DFT results

## HfO2 (Pbcn, no. 60)
GGA-PBEsol results
remark: without LO-TO splitting
top optical phonon: 785 cm-1
expt.: HfO2 (monoclinic, P21/c): highest zone-centre phonon = 774 cm⁻¹ (highest Raman-active mode, Raman spectroscopy)

## InGa3As4 (Amm2), +4.5% biaxial strain in the (001) plane, other dimensions held
GFN1-xTB (tight binding) results
remark: without LO-TO splitting
top optical phonon: 204 cm-1

## Ruddlesden–Popper Li2SrTa2O7 (I4/mmm, no. 139), +2.4% (001) biaxial strain
LDA results
remark: without LO-TO splitting
top optical phonon: 839 cm-1

## Pt3Ni3Sb2 (P-4m2, no. 115)
PET-OMat-S (machine-learned potential) results
remark: without LO-TO splitting
top optical phonon: 193 cm-1

## Al5GaP6 (P31m, no. 157), +1.6% (0001) biaxial strain
PET-MAD-S 1.6 (machine-learned potential) results
remark: without LO-TO splitting
top optical phonon: 420 cm-1

## 1T-HfSe2 (P-3m1, no. 164), strained +1.2% in shear between [11-20] and [0001]
rev-vdW-DF2 results
remark: without LO-TO splitting
top optical phonon: 209 cm-1

## GaVC2 (P3m1, no. 156)
PET-OMat-S (machine-learned potential) results
remark: without LO-TO splitting
top optical phonon: 823 cm-1

## GeSi3 (R3m, no. 160), +4.5% (0001) biaxial strain
PET-MAD-S 1.6 (machine-learned potential) results
remark: without LO-TO splitting
top optical phonon: 477 cm-1
expt.: Si0.75Ge0.25 (diamond-type random alloy, Fd-3m): highest zone-centre phonon = 502 cm⁻¹ (film, 300 K, Raman scattering)

## PdCo2Si6 (P-3m1, no. 164)
MACE-MPA-0 (machine-learned potential) results
remark: without LO-TO splitting
top optical phonon: 369 cm-1

## K2ZnO2 (Immm)
GGA-PBEsol results
remark: without LO-TO splitting
top optical phonon: 502 cm-1

## InAlSb2 (P3m1, no. 156)
PET-OMat-S (machine-learned potential) results
remark: without LO-TO splitting
top optical phonon: 290 cm-1

## hexagonal diamond Si, ε = +1% along [1-100], all other strain components zero
SCC-DFTB (tight binding) results
remark: without LO-TO splitting
top optical phonon: 506 cm-1
expt.: unstrained Si (4-layer polytype, P63/mmc): highest zone-centre phonon = 516 cm⁻¹ (powder, Raman at room temperature)

## MgS (F-43m, no. 216)
GGA-PBEsol results
remark: without LO-TO splitting
top optical phonon: 334 cm-1
expt.: MgS (Fm-3m): highest zone-centre phonon = 240 cm⁻¹ (infrared spectroscopy)

## hcp Cu (P63/mmc), at 9 GPa
EAM (force field) results
remark: without LO-TO splitting
top optical phonon: 262 cm-1

## Ge2Si (Fm-3m, no. 225)
SevenNet-l3i5 (machine-learned potential) results
remark: without LO-TO splitting
top optical phonon: 115 cm-1

## Zn6S3SeTe2 (Pmm2, no. 25)
Stillinger-Weber (force field) results
remark: without LO-TO splitting
top optical phonon: 440 cm-1